{"formula": "LaZnAl2Si", "sg": "I4mm", "case": "neutral V(La), 25-atom simulation cell, with respect to the elemental phases", "xc": "WC", "remark": "doubtful: it includes the strain energy of another functional's geometry", "formation energy [eV]": 3.62}
{"formula": "RbNaCuP", "sg": "P21/m", "case": "neutral V(Cu), simulation box of 32 atoms", "xc": "LDA", "remark": "doubtful: the moment doesn't fit the electron count, so bands are partly filled on this k-mesh", "net spin moment of the cell [μB]": 0.522, "largest spin moment on one atom [μB]": 0.124}
{"formula": "Ti2O3", "sg": "Pbcn", "xc": "PBEsol", "volume [Å³ per atom]": 9.9, "observed": "Ti2O3 (R-3c): volume = 10.44 Å³/atom (diffraction)"}
{"formula": "YCoAl5", "sg": "P4/mmm", "case": "neutral Y vacancy, 28-atom cell, from the pure elements", "xc": "HSE06", "remark": "doubtful: it includes the strain energy of another functional's geometry", "formation energy [eV]": 3.16}
{"formula": "Cs2CuMnI3Cl3", "sg": "Fmm2", "xc": "PBEsol+DMFT", "remark": "doubtful: differences from other cells or methods may come from unequal k-meshes, smearings or other settings", "largest lasting moment of a d shell in the paramagnet [μB]": 4.764, "largest instantaneous moment of a d shell [μB]": 4.790}
{"formula": "LaSc2Ni", "sg": "P4/mmm", "case": "Mn(Ni), 1/8 substitution", "xc": "r2SCAN", "lattice constant a [Å]": 3.255, "lattice constant c [Å]": 8.630, "mean distance from the doped site to its 8 nearest neighbours [Å]": 2.717, "change in volume per atom [%]": 0.060}
{"formula": "CaPdIn4", "sg": "Cmcm", "xc": "PBEsol", "density of states within about 0.4 eV of the Fermi level [states/eV per atom]": 0.362}
{"formula": "hexagonal BN", "case": "2D slab, 5L", "xc": "HSE06", "computed band gap [eV]": 5.59, "observed": "BN (hexagonal, trilayer, P63/mmc): band gap = 6.2 eV (few layers, doped, 3 layers, 4.7 K, scanning tunnelling spectroscopy)"}
{"formula": "BaMgCu2", "sg": "P63/mmc", "xc": "HSE06", "density of states within about 0.2 eV of the Fermi level [states/eV per atom]": 0.503}
{"formula": "Mn4SnO8", "sg": "C2/m", "case": "neutral V(Mn) (4-fold site), simulation box of 26 atoms", "xc": "HSE06", "remark": "not the ground state", "computed widest gap near the Fermi level [eV]": 0.771, "computed gap between filled and empty levels [eV]": 0.347, "net spin moment of the cell [μB]": 25, "largest spin moment on one atom [μB]": 4.104}
{"formula": "In4Ga3PAs6", "sg": "P1", "case": "neutral V(In) (site 1 of 4), simulation box of 28 atoms", "xc": "r2SCAN+rVV10", "remark": "doubtful: the moment doesn't fit the electron count, so bands are partly filled on this k-mesh", "net spin moment of the cell [μB]": 1.206, "largest spin moment on one atom [μB]": 0.249}
{"formula": "Sn2SSe2Te", "sg": "Imm2", "xc": "PBEsol", "lattice constant a [Å]": 7.432, "lattice constant b [Å]": 7.991, "lattice constant c [Å]": 10.91, "density [g/cm³]": 5.687, "mean distance to the nearest neighbour [Å]": 2.687, "shortest distance between two atoms [Å]": 2.575}
{"formula": "Cu2PtNiAl4", "sg": "P4/mmm", "xc": "optB88-vdW", "remark": "doubtful: it includes the strain energy of another functional's geometry", "formation energy [eV per atom]": -0.50}
{"formula": "Sc6InAl5", "sg": "Immm", "case": "neutral Sc vacancy (next to 7 Al, 1 In and 6 Sc), 24-atom cell", "xc": "r2SCAN", "mean outward shift of the defect site's first shell of neighbours [Å]": -0.146, "largest shift of a host atom [Å]": 0.479}
{"formula": "Mg3Te2Se", "sg": "Immm", "xc": "r2SCAN", "volume [Å³ per atom]": 24.4}
{"formula": "LaY2Fe9", "sg": "R-3m", "xc": "BEEF-vdW", "remark": "doubtful: the average over energy may be far from the value at the Fermi level itself, and can even change the other way", "density of states within about 0.4 eV of the Fermi level [states/eV per atom]": 1.071}
{"formula": "WNi14Ga", "sg": "P4/mmm", "case": "neutral V(Ni) (site 3 of 5), 32-atom simulation cell, with respect to the elemental phases", "xc": "MACE-MPA-0 (machine-learned potential)", "formation energy [eV]": 1.79}
{"formula": "Ta2WRu9", "sg": "P4/mmm", "case": "neutral V(Ru) (site 3 of 4), 48-atom simulation cell, with respect to the elemental phases", "xc": "PET-MAD-S 1.6 (machine-learned potential)", "formation energy [eV]": 2.16}
{"formula": "InAl5As2Sb4", "sg": "P3m1", "case": "Si(Al) (site 3 of 5), 1/20 substitution", "xc": "r2SCAN+D3(BJ)", "remark": "doubtful: the moment doesn't fit the electron count, so bands are partly filled on this k-mesh", "net spin moment of the cell [μB]": 0.745, "largest spin moment on one atom [μB]": 0.138}
{"formula": "Te4O9", "sg": "R-3", "xc": "LDA", "remark": "doubtful: it includes the strain energy of another functional's geometry", "formation energy [eV per atom]": -1.34}
{"formula": "ordered MgRh2Sn0.5Ge0.5", "sg": "P4/mmm", "xc": "BEEF-vdW", "density of states within about 0.4 eV of the Fermi level [states/eV per atom]": 0.449}
{"formula": "La5Si2O12", "sg": "C2/m", "xc": "PBEsol", "formation energy [eV per atom]": -3.15}
{"formula": "MgSiPAs", "sg": "Cc", "case": "(010) surface, 4.1 Å film", "xc": "HSE06", "mean distance to the nearest neighbour [Å]": 2.285, "distance between the film's outermost nuclei [Å]": 3.219, "shortest distance between two atoms [Å]": 2.161}
{"formula": "(10-10) UCoSn surface", "sg": "P-62m", "case": "film thickness 12.0 Å", "xc": "r2SCAN", "remark": "doubtful", "density of states within about 0.2 eV of the Fermi level [states/eV per atom]": 0.658, "spin polarisation near the Fermi level [%]": 71.32, "largest spin moment on one atom [μB]": 2.735}
{"formula": "(100) Cs2RbMnO4 surface", "sg": "Imm2", "case": "film thickness 12.5 Å", "xc": "HSE06", "mean distance to the nearest neighbour [Å]": 2.104, "distance between the film's outermost nuclei [Å]": 11.88, "shortest distance between two atoms [Å]": 1.647}
{"formula": "MoO3", "sg": "P1", "case": "neutral Mo vacancy (site 3 of 4), 32-atom cell", "xc": "DD-r2SCANH", "computed widest gap near the Fermi level [eV]": 2.840, "computed gap between filled and empty levels [eV]": 2.840, "net spin moment of the cell [μB]": 4, "largest spin moment on one atom [μB]": 1.447, "observed": "undoped MoO3 (α, Pnma): band gap = 3.1 eV"}
{"formula": "MgSc3N", "sg": "P1", "case": "neutral V(Sc) (site 2 of 6), 30-atom simulation cell, with respect to the elemental phases", "xc": "PBEsol", "formation energy [eV]": 3.30}
{"formula": "CaMg6VO8", "sg": "P4/mmm", "case": "neutral Mg vacancy (site 1 of 3), 32-atom cell", "xc": "HSE06", "computed gap between filled and empty levels [eV]": 2.869, "net spin moment of the cell [μB]": 4, "largest spin moment on one atom [μB]": 1.854}
{"formula": "PdNi5", "sg": "P-3m1", "case": "Pt(Ni) (site 3 of 3), with 5% platinum", "xc": "r2SCAN", "density of states within about 0.4 eV of the Fermi level [states/eV per atom]": 1.117, "spin polarisation near the Fermi level [%]": -72.86, "net spin moment of the cell [μB]": 15.54, "largest spin moment on one atom [μB]": 0.834}
{"formula": "cinnabar-type CdTe", "sg": "P3121", "case": "Mo substituting for Cd, 1 in 12", "xc": "r2SCAN", "net spin moment of the cell [μB]": 2, "largest spin moment on one atom [μB]": 1.826}
{"formula": "BaZn2GeSi", "sg": "I4mm", "case": "neutral Si(Zn), simulation box of 25 atoms", "xc": "r2SCAN", "mean outward shift of the defect site's first shell of neighbours [Å]": -0.037, "largest shift of a host atom [Å]": 0.070}
{"formula": "SrAg2Al5", "sg": "Immm", "case": "neutral V(Al) (2-fold site), simulation box of 32 atoms", "xc": "mBEEF", "density of states within about 0.4 eV of the Fermi level [states/eV per atom]": 0.291}